Computed values

orthorhombic Pd-Ag-Cu-Sn compound PdAg₂CuSn₂ in Immm, no. 71, at the lattice parameters of NiAg₂CuSn₂ / GGA-PBEsol / average nearest-neighbour interatomic distance 2.672 Å / ⟨d⟩ from the Pd site to its 12 NNs 2.777 Å
orthorhombic Ru-Ag-Cu compound Ru₂AgCu₃ in Amm2, no. 38, +3% [001] uniaxial strain, lateral dimensions fixed / r²SCAN+SOC / N(E) within ~0.2 eV of E_F 1.063 states/eV per atom / energy relative to the unstrained structure 8.012 meV atom⁻¹ / σ_uniaxial (tensile > 0) 5.965 GPa
monoclinic titanium vanadium platinum sulfide TiVPtS₆ in Cm, no. 8, (010) plane strained biaxially by -2% / LDA / magnetic moment per atom 0.11 Bohr magnetons per atom
ilmenite-type CaSnO₃, (0001) in-plane biaxial strain of -4.5%, no out-of-plane cell relaxation / rigid-ion Morse (force field) / energy relative to the unstrained structure 67.31 meV atom⁻¹ / mean in-plane stress σ_∥ (positive = tensile) -19.76 GPa
trigonal chromium zirconium selenide Cr₄ZrSe₈ in P3̄m1, no. 164, (0001) in-plane biaxial strain of +2.25%, no out-of-plane cell relaxation / r²SCAN / N(E) within ~0.4 eV of E_F 0.297 states/eV per atom / spin polarisation in the vicinity of the Fermi level 57.92 % / largest single-site spin moment (m_max) 2.849 μB
trigonal cobalt platinum palladium silicide CoPtPd₂Si₅ in P3m1, no. 156 / r²SCAN / D_calc 7.352 g/cm3 / average nearest-neighbour interatomic distance 2.347 Å / lattice parameter a 3.735 Å / lattice constant c 11.35 Å / ⟨d⟩ from the Pd site to its 8 NNs 2.568 Å
cubic Sc-Pd-Cd compound ScPd₂Cd in Fm3̄m, no. 225 / LDA / calculated E_gap 0.00 eV
triclinic C₇H₇ClO₄ in P1̄, no. 2 / rVV10 (remark: doubtful) / harmonic average of the effective mass of holes over crystal directions 5.281 m_e
HfNbSnS6 in Cm / r²SCAN+D3(BJ) / lattice parameter a 13.25 Å / b-axis lattice constant 3.542 Å / lattice constant c 8.587 Å / D_calc 4.954 g/cm3 / average nearest-neighbour interatomic distance 2.498 Å / conventional unit-cell parameter β 104.4 °
monoclinic AsTe₂ in C2/m, no. 12, -1% uniaxial strain parallel to [100] / rev-vdW-DF2 / longest center-to-vertex distance in the Te coordination polyhedron 2.967 Å / average transverse strain 0.465 %
monoclinic yttrium gallium aluminum nitride Y₂GaAlN₄ in C2/m, no. 12, +1% [010] uniaxial strain, lateral dimensions fixed / GGA-PBEsol (remark: doubtful) / electron band mass 0.36 m_e
MnCo2Sn in Fm-3m, +0.5% biaxial strain in the (111) plane / GGA-PBEsol / atomic volume 12.9 Å³/atom [experiment: unstrained MnCo2Sn (Fm-3m): volume 13.57 Å³/atom (diffraction)]
B2 CoGa in Pm-3m, +1.5% biaxial strain in the (111) plane, other dimensions held / HSE06 / calculated E_gap 0.00 eV
tetragonal barium platinum phosphide BaPt₂P in I4₁/amd, no. 141 / GGA-PBEsol / c33 221.9 GPa / c44 12.31 GPa / polycrystalline Poisson's ratio ν (Hill average) 0.395 / polycrystalline longitudinal sound velocity 3.692 km/s / polycrystalline transverse sound velocity 1.540 km/s / Debye temperature from elastic constants 175.8 K
rhombohedral potassium indium selenide KInSe₂ in R3̄m, no. 166 / mBEEF / atomic volume 27.8 Å³/atom [experiment: KInSe2 (C2/c): volume 31.17 Å³/atom (diffraction)]
rhombohedral CaTl₂MoWO₈ in R3m, no. 160 / GGA-PBEsol / calculated direct band gap 3.309 eV